Computed values

According to SevenNet-0 (machine-learned potential), rock-salt ScAs in Fm-3m has an isotropic shear modulus μ (Hill approximation) of 30.27 GPa, an isotropic Young's modulus in the Voigt–Reuss–Hill (VRH) scheme of 80.65 GPa, an elastic modulus C11 of 134.1 GPa, an elastic modulus C12 of 53.09 GPa, an elastic modulus C44 of 24.87 GPa and a Poisson's ratio ν_H in the Hill approximation of 0.332. At the PET-OMat-S (machine-learned potential) level, LiPd2Sb in Fm-3m, no. 225 shows an E_form of -0.61 eV per atom. At the LDA level, RbAgF3 in Pm-3m (started as I4/mcm) shows a bulk elastic modulus of 82 GPa. At the GGA-PBEsol level, Pb4Zr2Sb2O13 in Imm2, no. 44 (under uniaxial strain of -2.4% in the [100] direction) shows an energy difference ΔE with respect to the unstrained lattice of 5.373 meV atom⁻¹ and a tension-positive uniaxial stress of -4.811 GPa. According to GFN1-xTB (tight binding), 2H-SiC in P63mc (-0.75% uniaxial strain along [11-20]) has a directionally averaged hole effective mass (harmonic mean) of 1.053 mₑ, an energy difference ΔE with respect to the unstrained lattice of 0.706 meV atom⁻¹ and a tension-positive uniaxial stress of -2.664 GPa. Experiment gives unstrained SiC (4H, P63mc) a hole mass of 1 m_e (density-of-states). At the GGA-PBE level, wurtzite ZnO in P6_3mc, no. 186 shows a lattice parameter a of 3.287 Å, a length of lattice vector c of 5.306 Å, a mass per unit volume of 5.444 g/cm^3, a mean nearest-neighbor separation of 2.003 Å, a shortest O–X distance (X in the first shell) of 2.003 Å and a maximum distance from O to its first-shell neighbors of 2.011 Å. Experimentally, it has a = 3.249 Å and a density of 5.61 g/cm³ (zincite). At the GGA-PBEsol level, CaAgGaSb2 in P3m1 (+0.5% biaxial strain in the (10-10) plane) shows a mean atomic volume of 26.2 Å3/atom. According to GGA-PBE, InScSe3 in R-3c, no. 167 has an E_form of -0.99 eV per atom. At the GGA-PBE level, A-type Lu2O3 in P-3m1, no. 164 shows a mean atomic volume of 13.1 Å3/atom. When Lu2O3 (I213) is measured, the volume is 13.94 Å³/atom (diffraction). At the GGA-PBE level, Ti4MoC5 in R-3m (+1% uniaxial strain along [0001]) shows an average DOS within approximately ±0.2 eV of the Fermi level of 0.246 states/eV per atom, an energy difference ΔE with respect to the unstrained lattice of 1.309 meV atom⁻¹ and a tension-positive uniaxial stress of 4.379 GPa. At the MACE-MPA-0 (machine-learned potential) level, HgSnS2 in P4/mmm shows an E_form of -0.20 eV per atom. According to PET-OMAD-S (machine-learned potential), Ca2PbSnO6 in I4/m, no. 87 (pressure: 6 GPa) has a mean atomic volume of 12.8 Å3/atom. At the GGA-PBE level, Cd8SSeTe6 in Pmm2, no. 25 (-0.5% biaxial strain parallel to (100)) shows a lattice parameter a of 4.590 Å, a b of 18.21 Å, a length of lattice vector c of 6.404 Å, a mass per unit volume of 5.508 g/cm^3, a mean nearest-neighbor separation of 2.737 Å and a shortest Se–X distance (X in the first shell) of 2.690 Å. According to PET-OMAD-S (machine-learned potential), ScInAl2N4 in I-4, no. 82 has an E_form of -1.14 eV per atom. According to r²SCAN+rVV10, ScBN2 in P-6m2 has a mean atomic volume of 14.6 Å3/atom. According to GGA-PBE, Ti4C3N in R-3m, no. 166 has a lattice parameter a of 3.052 Å, a length of lattice vector c of 29.86 Å, a mass per unit volume of 4.996 g/cm^3, a mean nearest-neighbor separation of 2.140 Å, a shortest N–X distance (X in the first shell) of 2.171 Å and a maximum distance from N to its first-shell neighbors of 2.171 Å. According to MACE-MPA-0 (machine-learned potential), alpha-quartz SiO2 in P3121 has a mean atomic volume of 13.4 Å3/atom. In experiments on it, the volume is 12.57 Å³/atom (diffraction). At the MACE-MPA-0 (machine-learned potential) level, Ca2CrO4 in I4/mmm (+1.5% biaxial strain in the (001) plane) shows an energy difference ΔE with respect to the unstrained lattice of 3.461 meV atom⁻¹ and a ⟨σ_∥⟩ (tension positive) of 2.916 GPa. At the GGA-PBE level, GeSi3 in P3m1, no. 156 (-1.2% biaxial strain parallel to (0001)) shows a calculated minimum direct band gap of 0.852 eV. According to GFN1-xTB (tight binding), Ge3Si in P3m1, no. 156 (-1.2% biaxial strain parallel to (0001)) (remark: without LO-TO splitting) has a highest optical phonon frequency at Γ of 339 cm⁻¹. At the r²SCAN level, InAl2N3 in Cmc2_1, no. 36 ((001) in-plane biaxial strain of +2%, no out-of-plane cell relaxation) shows an electron effective mass of 0.26 mₑ. At the GGA-PBEsol level, HfZr3O8 in Pm, no. 6 (+1.2% biaxial strain parallel to (001)) shows a lattice parameter a of 5.442 Å, a b of 3.452 Å, a length of lattice vector c of 7.550 Å, a mass per unit volume of 6.792 g/cm^3, a mean nearest-neighbor separation of 2.079 Å and a shortest Zr–X distance (X in the first shell) of 2.049 Å. At the GGA-PBEsol level, Mg8S7Se in P3m1, no. 156 shows an E_form of -1.39 eV per atom. According to HSE, InAl2P3 in P3m1, no. 156 has a calculated band gap of 2.06 eV. According to GGA-PBE, Ti2N2O in I4/mmm, no. 139 has a bulk elastic modulus of 169 GPa. At the PET-OMat-S (machine-learned potential) level, MnFeCoNi in Pmm2, no. 25 (-0.8% biaxial strain parallel to (001)) shows a mean atomic volume of 10.6 Å3/atom. According to LDA, NiSe in P4/nmm, no. 129 (remark: doubtful: it includes the strain energy of another functional's geometry) has an E_form of -0.23 eV per atom. Experiment gives NiSe (phase not stated) a formation enthalpy of -14.1 kcal/mol (298 K). At the mBJ level, La2ScAlS6 in P4/mmm, no. 123 (remark: doubtful) shows a directionally averaged hole effective mass (harmonic mean) of 0.695 mₑ. At the LAK level, gamma-SnF2 (-1% biaxial strain parallel to (001)) shows an energy difference ΔE with respect to the unstrained lattice of 0.864 meV atom⁻¹ and a ⟨σ_∥⟩ (tension positive) of -0.503 GPa. According to PET-OMat-S (machine-learned potential), Mn2Cu2GeSb in Pmm2, no. 25 ((100) in-plane biaxial strain of +2%, no out-of-plane cell relaxation) has an energy difference ΔE with respect to the unstrained lattice of 6.653 meV atom⁻¹ and a ⟨σ_∥⟩ (tension positive) of 3.312 GPa. At the GGA-PBE level, HfTa5C6 in P-3m1, no. 164 shows an E_form of -0.73 eV per atom. According to LDA, MgZn2S3 in Cm, no. 8 (Cm-type ordering) has a calculated band gap of 2.35 eV.